compound	space group	case	theory	remark	net magnetization [μ_B/atom]	lab value
LuFeC$_{2}$	P4/nmm, #129	-	PBEsol+SOC	doubtful: the result may owe much to the strain of another method's geometry	0.4	-
Fe2NiB	I-4	-	r²SCAN	-	1.4	-
Rb$_{2}$KCrI$_{6}$	P-3m1, #164	-	HSE	-	0.3	-
Mg$_{2}$Sc$_{2}$Co	I4/mmm, #139	external pressure of 4 GPa	LDA	-	0.1	-
RePtSe2Te2	P-3m1	-	r²SCAN	-	0.3	-
PbCa$_{2}$CuSi$_{2}$O$_{8}$	P-3m1, #164	-	GGA-PBEsol	-	0.1	-
Fe$_{7}$Sn	I4/mmm, #139	-	GGA-PBEsol	-	2.0	-
FeIr$_{4}$In$_{3}$	P4/mmm, #123	-1.2% biaxial strain parallel to (001)	HSE	-	0.6	-
FePt2Ag	P4/mmm	on the lattice of FePt2Zn	N12	-	0.9	-
Sr$_{2}$FeAsO$_{6}$	I4/m, #87	antiferromagnetic order between adjacent (110) planes	GGA-PBEsol	-	0.0	-
MnFe$_{2}$MgN	P4/mmm, #123	+2% biaxial strain parallel to (001)	SOGGA	-	0.9	-
L10 PtCo	-	-	OFR2	not the ground state	0.0	net moment = 1.2 μB/atom